Nb₃Ni₂ (space group I4/mmm) by MACE-MPA-0 (machine-learned potential) => elastic constant C44 69.63 GPa, Poisson's ratio (Hill average) 0.331
Ni3Zn (space group P4/mmm) by LDA => density of states within about 0.2 eV of the Fermi level 1.368 states/eV per atom, mean Fermi velocity 2.131 10⁵ m/s, spin polarisation near the Fermi level -53.51 %, largest spin moment on one atom 0.428 μB
SrRu₂GeAs (space group I4mm) by vdW-DF3-opt1 => volume 19 Å³/atom
ZnInGaHfN₄ (space group Pm) by HISS+SOC => volume 13 Å³/atom
K₂HgSiSe₄ (space group I4̄2m) by r2SCAN (remark: doubtful) => mean electron effective mass 0.63 m_e
Al₂S₂Se (space group Imm2) by HSE06 => theoretical band gap 2.2 eV
Rb2AgInBr4 (space group P2/m) by HSE06 => theoretical band gap 3.4 eV
Pd₂AgSn₂ (space group P3m1) by PET-OMat-S (machine-learned potential) => formation energy -0.4 eV/atom
Ca4BiTe2Br (space group I4/mmm) by r²SCAN+D3(BJ) => static dielectric constant 13
Sc2SeTe (space group R-3m) by PBEsol => bulk modulus 79 GPa
NbPdS2 (space group R-3m) by PET-OMat-S (machine-learned potential) => shear modulus (Hill average) 37.39 GPa, Young's modulus (Hill average) 99.46 GPa, elastic constant C11 127.8 GPa, elastic constant C12 46.00 GPa, elastic constant C13 68.32 GPa, elastic constant C33 361.4 GPa
Ba₂RuRhSi₂ (space group P4̄m2) by r2SCAN (remark: doubtful: it relaxed to a cell whose proportions differ from the given one's by over 8%) => formation energy -0.7 eV/atom
chalcopyrite LiInS₂ by GW (G0W0@r²SCAN) => theoretical band gap 3.8 eV; vs measured: LiInS2 (orthorhombic wurtzite-type (beta-NaFeO2 type), Pna21): band gap 3.57 eV (single crystal, 300 K, optical absorption edge)
WNi₆Zn (space group P4/mmm), -1% biaxial strain in the (001) plane by r2SCAN (remark: without LO-TO splitting) => highest zone-center phonon frequency 287 cm-1
NiCu₂Al (space group F4̄3m) by SevenNet-0 (machine-learned potential) => formation energy -0.3 eV/atom
Be₂Zn₃S₅ (space group R3m) by r2SCAN => formation energy -1.0 eV/atom
LaHf2Zn3In6 (space group C2/m) by r2SCAN => lattice constant a 10.85 Å, lattice constant b 6.238 Å, lattice constant c 7.578 Å, density 8.944 g/cm³, mean distance to the nearest neighbour 2.983 Å, β of the conventional cell 90.09 °
Sn2ZrSe5Te (space group Cm) by rVV10 => theoretical band gap 0.0 eV
HgBe3S2Se2 (space group Pmm2) by BLYP (remark: doubtful: it includes the strain energy of another functional's geometry) => formation energy -0.7 eV/atom
Ag2LiSb (space group P63/mmc) by r2SCAN => volume 20 Å³/atom
KMgCdInSe2S2 (space group C2) by r²SCAN+D3(BJ) => volume 27 Å³/atom
ordered Ga₀.₅Al₀.₅Sb (space group Pmc2₁) by LDA => hole mass (harmonic mean over directions) 0.133 m_e
MgZnSn₂O₆ (space group R3) by MACE-MPA-0 (machine-learned potential) => elastic constant C44 43.05 GPa, Poisson's ratio (Hill average) 0.326, longitudinal speed of sound in a polycrystal 6.131 km/s, transverse speed of sound in a polycrystal 3.113 km/s, elastic Debye temperature 456.3 K
Mg4Pt3AuAlGa (space group P1) by OFR2 => density of states within about 0.4 eV of the Fermi level 0.313 states/eV per atom
ordered Mg₀.₅Cd₀.₅Te (space group P4̄m2), at 1.5 GPa by HSE06 => volume 33 Å³/atom
Sc2HfCdC (space group P4/mmm) by OFR2 => volume 18 Å³/atom
HfTa2N (space group P4/nmm) by LDA (remark: doubtful: it includes the strain energy of another functional's geometry) => formation energy -1.0 eV/atom
Ti₂ZnN MAX phase, +2% biaxial strain in the (0001) plane, other dimensions held by HSE06 => theoretical band gap 0.0 eV
Mg₄Bi₂AsPO₁₂ (space group Amm2) by r²SCAN+D3(BJ) (remark: doubtful: it includes the strain energy of another functional's geometry) => formation energy -2.3 eV/atom
PoGa₂Te₄ (space group I4/m) by LDA (remark: without LO-TO splitting) => highest zone-center phonon frequency 232 cm-1
BaSrMgAs₂ (space group Cmc2₁), at 1.5 GPa by PBEsol (remark: doubtful) => static dielectric constant 16
AgAl (space group P2₁3) by HSE06 => density of states within about 0.2 eV of the Fermi level 0.216 states/eV per atom